Calculated properties

- Sn6Ge3Si5 in P1, triclinic, neutral antisite Sn on the Si sublattice (next to 2 Si and 2 Sn), relative to the pure elements, supercell of 28 atoms: MACE-MPA-0 (machine-learned potential) E_form 0.12 eV
- ZrTiSe3S in Amm2, orthorhombic: PBE (remark: doubtful: it includes the strain energy of another functional's geometry) formation energy -1.11 eV atom⁻¹
- GeAsSe, neutral Se vacancy defect in a sheet, periodic cell with 24 atoms: HSEsol calculated width of the largest electronic gap close to EF 1.970 eV, calculated highest occupied to lowest unoccupied eigenvalue gap 1.970 eV
- ferroelectric lithium metatantalate in R3c, rhombohedral, neutral O self-interstitial, relative to the pure elements, supercell of 40 atoms: PBEsol E_form 1.60 eV
- KSnAs in P63mc, hexagonal, neutral Li interstitial, periodic cell with 24 atoms: r²SCAN+rVV10 calculated width of the largest electronic gap close to EF 0.719 eV, calculated highest occupied to lowest unoccupied eigenvalue gap 0.000 eV; vs measured: undoped KSnAs (P63mc): optical gap 0.65 eV (from a Tauc plot for an indirect gap, at an unstated temperature, by diffuse reflectance)
- Ga2S2Te in I41md: PBEsol calculated width of the largest electronic gap close to EF 1.983 eV, calculated highest occupied to lowest unoccupied eigenvalue gap 1.983 eV
- TiNbC2 in R-3m, (11-20) surface, 9.3 Å film: PBEsol work function 3.96 eV
- full-Heusler Co2FeSi(110) slab, 5.9 Å thick film: SevenNet-l3i5 (machine-learned potential) E_surf 1.93 J m-2
- HfNi2Si2(100) slab in I4/mmm, tetragonal, 3.7 Å thick film: PBEsol work function 4.49 eV
- rock-salt aluminium arsenide: rVV10 calculated energy gap 0.00 eV; vs measured: AlAs (cubic, F-43m): band gap 2.16 eV (indirect)
- MgZn5Te6 in P1: HSE06@PBE calculated width of the largest electronic gap close to EF 2.215 eV, calculated highest occupied to lowest unoccupied eigenvalue gap 2.215 eV
- CoPtNi in P4/nmm, tetragonal: PBEsol (remark: doubtful) electronic density of states near the Fermi level (within about 0.2 eV) 1.236 states/eV per atom, spin polarisation of the electronic states near the Fermi level -63.47 %